Calculated properties

Within PBE, orthorhombic Cu3AgO2 (Cmce) (uniaxial [100] strain of +2%) is found to have a volume of 14.7 Å³ per atom.
Within PBE, orthorhombic NiCo2Rh (Pmm2) (uniaxial [010] strain of -1.2%) is found to have a density of states within about 0.2 eV of the Fermi level of 1.017 states/eV per atom, a spin polarisation near the Fermi level of -40.72 %, a largest spin moment on one atom of 1.828 μB, an energy relative to the unstrained cell of 1.822 meV/atom and a uniaxial stress, positive in tension of -3.870 GPa.
Within PBE, hexagonal Sn6V6Y (P6/mmm) is found to have a lattice constant a of 5.508 Å and a lattice constant c of 9.259 Å. When Sn6V6Y (P6/mmm) is measured, a = 5.52, c = 9.168 Å (MgFe6Ge6-type hexagonal, single crystal, 300 K, single-crystal X-ray diffraction).
monoclinic ordered In0.625Al0.25Ga0.125S (C2) was studied in PET-OMat-S (machine-learned potential), where its volume equals 24.8 Å³ per atom.
trigonal CuLi2N (P3m1) (uniaxial [11-20] strain of +1.5%) was studied in PBE, where its density of states within about 0.2 eV of the Fermi level equals 0.084 states/eV per atom, its energy relative to the unstrained cell equals 0.674 meV/atom and its uniaxial stress, positive in tension equals 1.293 GPa.
Within PBE+D3(BJ), AgSbO2 (P4mm) is found to have a volume of 14.7 Å³ per atom.
Within r²SCAN, BAl2N3 (P63mc) is found to have a lowest optical phonon at the zone centre (negative if imaginary) of 124.1 cm⁻¹, a mean electronic relative permittivity of 4.484, a long-wavelength refractive index (mean over directions) of 2.118 and a birefringence (extraordinary less ordinary index) of -0.033.
hexagonal ordered Ge0.5Si0.5O2 (P63) (-2% isotropic strain within the (0001) plane) was studied in PBE, where its strain normal to the (0001) plane equals 0.620 %.
KNa2Cl3 (Immm) was studied in PBE, where its lowest optical phonon at the zone centre (negative if imaginary) equals 61.80 cm⁻¹.
InNa3O2 (Pmmm) was studied in PBE, where its density of states within about 0.4 eV of the Fermi level equals 0.233 states/eV per atom and its highest zone-centre vibration of the computed cell equals 407.0 cm⁻¹.
FeCoNi (P3m1) (+2% uniaxial strain along [0001], other dimensions held) was studied in MACE-MPA-0 (machine-learned potential), where its energy relative to the unstrained cell equals 4.157 meV/atom and its uniaxial stress, positive in tension equals 5.771 GPa.
orthorhombic PtPdGe (Amm2) (+1.8% shear deformation between [010] and [001]) was studied in PW91, where its theoretical band gap equals 0.00 eV.
Within rev-vdW-DF2, TiSn2S4Se2 (P3m1) (+6.75% shear strain between [1-100] and [0001]) is found to have an energy relative to the unstrained cell of 3.621 meV/atom and a shear stress of 0.807 GPa.
Within PBE+D3(BJ), monoclinic PtSnS4 (P2/m) (-0.5% isotropic strain within the (100) plane) is found to have a theoretical smallest direct gap of 1.168 eV.
AgAu7 (Fm-3m) was studied in PBE, where its Poisson's ratio (Hill average) equals 0.408, its longitudinal speed of sound in a polycrystal equals 3.132 km/s, its transverse speed of sound in a polycrystal equals 1.234 km/s and its elastic Debye temperature equals 159.0 K.
Within PBEsol, HfZrTi2N4 (Pmmm) (+0.8% biaxial strain in the (010) plane) is found to have a longest distance from Zr to its first shell of neighbours of 2.236 Å and a strain normal to the (010) plane of -0.361 %.
Within PET-OMAD-S (machine-learned potential), InGa4AlSb6 (Cm) is found to have a formation energy of -0.11 eV per atom.
Within rigid-ion Morse (force field), orthorhombic ordered Mg0.5Zn0.5O (Pmn21) (-3% uniaxial deformation along [010], cell otherwise fixed) is found to have a lowest optical phonon at the zone centre (negative if imaginary) of 112.9 cm⁻¹.
Within PBEsol, cubic CrRb2F6 (Fm-3m) (+1% isotropic strain within the (001) plane) (remark: doubtful: the average over energy may be far from the value at the Fermi level itself, and can even change the other way) is found to have a density of states within about 0.2 eV of the Fermi level of 0.832 states/eV per atom.
Within SevenNet-l3i5 (machine-learned potential), hexagonal Ti3Mg2O8 (P63mc) (uniaxial [0001] strain of +0.75%) is found to have an energy relative to the unstrained cell of 0.261 meV/atom and a uniaxial stress, positive in tension of 1.006 GPa.
tetragonal SrZrO3 (I4/mcm) was studied in CHGNet 0.3.0 (machine-learned potential), where its volume equals 14.4 Å³ per atom. In experiments on SrZrO3 (Pnma), the volume is 13.79 Å³/atom (diffraction).
α-lithium metaaluminate (R-3m) was studied in PBE, where its theoretical band gap equals 6.46 eV.
Within PET-OMat-S+D3(BJ) (machine-learned potential), tetragonal silver tetrafluoroaurate (I4/mcm) (-2% isotropic strain within the (001) plane) is found to have a volume of 14.8 Å³ per atom. Measurements on unstrained AgAuF4 (I4/mcm) find a volume of 15.12 Å³/atom (diffraction).
Within MACE-MPA-0 (machine-learned potential), orthorhombic Ni3Pt3Mn2 (Pmmm) is found to have a shear modulus (Hill average) of 95.03 GPa and a Young's modulus (Hill average) of 247.0 GPa.